First-principles data

compound; symmetry; system; observed; method; result
Cl₃S₃TiZr₂; Pmmn, orthorhombic; -; -; r2SCAN+rVV10; "maximum atomic magnetic moment μ_max 0.64 Bohr magnetons; μ_0M_s 0.00 T; unsigned degree of spin polarisation at E_F 0.00 %; magnetic energy difference ΔE = E_other − E_FM (lowest-energy other order) -11 meV per magnetic atom"
Li2VHO2; P-3m1; -; -; HSE06, on the structure from r2SCAN; high-frequency dielectric constant ε_∞ 4.20
PtScSn; F-43m, cubic; -; PtScSn (P-62c): volume 19.13 Å³/atom (diffraction); r²SCAN; volume 22 A^3/atom
AgAs₂AuTe₂; P2₁/c, monoclinic; -; -; r2SCAN+rVV10; "density 7.64 g cm⁻³; formation energy with respect to competing phases 45 meV atom⁻¹; energy of cohesion 3.01 eV/atom"
Mo₂Si₅; I4/mmm, tetragonal; -; -; GGA-PBEsol; net spin moment 0.0 μ_B/atom
PbSnC₄N₂H₁₆I₆; P1, triclinic; -; -; HSE06 with spin-orbit coupling; "E_g (HSE06+SOC) 1.08 eV; VBM spin splitting (HSE06) 29 meV; linear-in-k spin-splitting parameter of the valence band edge from HSE06 0.79 eV Å; HSE06 Rashba fraction of the VBM spin texture 80 %; HSE06 VB-edge uniaxial spin fraction 75 %; HSE06 overall share of valence-band-edge spins along a single axis 75 %"
InAsSe; Pnma; -; -; AMSET without the carriers' screening of phonons (r2SCAN's bands fitted to HSE06's, with spin-orbit coupling); "AMSET electron drift mobility at T = 600 K 148 cm2/V·s; Seebeck coefficient calculated with AMSET at 600 K and an electron concentration of 10¹⁹ cm⁻³ -261 uV/K; AMSET-calculated n-type mobility at 600 K along the axis with the second-highest mobility 162 cm2/V·s; inverse electron lifetime due to polar phonons in the impurity-free crystal at 600 K 53.9 per ps; relative contribution of polar optical phonons to electron scattering in the pure crystal at 600 K 92 %; AMSET peak σS² along the most favourable axis divided by σS² along the least favourable axis at equal n-type doping and 600 K 4.7"
Cu₂Si₂Th; I4/mmm, tetragonal; (103) facet; -; r²SCAN; γ_surf 1.3 J/m^2